Computed values

In the lab, ZnO (P63mc) shows a volume of 11.80 Å³/atom (diffraction). Calculations on ZnO (space group No. 176) with GAM yield a volume per atom of 15.3 Å^3/atom. With r2SCAN meta-GGA, we obtain for Hg₂AgAlS₄ (space group No. 121) a ΔE_f of -0.55 eV/atom. Calculations on Ti₂AlN (space group No. 194) with HSE06 hybrid DFT (remark: doubtful: it includes the strain energy of another functional's geometry) yield a ΔE_f of -1.27 eV/atom. With r2SCAN meta-GGA, we obtain for Zr₈AgAuIn₂ (space group No. 12) ((001)-plane biaxial strain: +3%) a volume per atom of 22.0 Å^3/atom. Calculations on CdBe₃Te₄ (space group No. 25) with GGA-PBEsol yield a lowest Γ-point phonon frequency excluding acoustic modes (imaginary reported as negative) of 46.35 1/cm. With HSE06 hybrid DFT, we obtain for Ba₂SeS (space group No. 123) a calculated VBM–CBM gap of 2.94 eV. With HSE06 hybrid DFT, we obtain for Y₄N₂S₂Se (space group No. 12) a calculated lowest direct bandgap of 2.357 eV. Calculations on SeOF2 (space group Pca21) with GW (G₀W₀@r2SCAN) yield a calculated VBM–CBM gap of 7.02 eV. Calculations on Zn₂CdTeO₆ (space group No. 146) with GGA-PBEsol yield a Hill shear modulus of 43.36 GPa, a Hill Young's modulus E_H of 118.7 GPa, an elastic stiffness coefficient c11 of 246.9 GPa, an elastic stiffness coefficient c12 of 145.5 GPa and an elastic stiffness coefficient c13 of 97.49 GPa. With GGA-PBEsol, we obtain for Li₂ZnSnS₂Se₂ (space group No. 5) a conduction-band effective mass of 0.20 m_0. With r2SCAN+D3(BJ), we obtain for TePI (space group No. 156) (in the TeAsI lattice) a calculated VBM–CBM gap of 0.90 eV. Calculations on Ni3In (space group Pm-3m) with PBEsol+SOC yield a DOS near E_F (about ±0.2 eV) of 1.073 states/eV per atom, a largest local magnetic moment (spin contribution) of 0.236 μ_B and a magnitude of the largest atomic orbital magnetic moment of 0.020 μ_B. With r2SCAN meta-GGA, we obtain for CsNbS2 (space group P-6m2) (remark: doubtful: the gap is so narrow that the bands may be inverted) a conduction-band effective mass of 0.76 m_0. With WC, we obtain for W (space group Pm-3n) a DOS near E_F (about ±0.4 eV) of 0.445 states/eV per atom. Calculations on Rb₂Li₂SeTe (space group No. 99) with HSE06 hybrid DFT (remark: doubtful) yield a harmonic mean of the directional hole effective masses of 0.850 m_0. With GGA-PBEsol, we obtain for CuAgIn₄ (space group No. 123) (in the AuAgIn₄ lattice) (remark: without LO-TO splitting) a maximum zone-center phonon frequency (no LO-TO splitting) of 142 1/cm.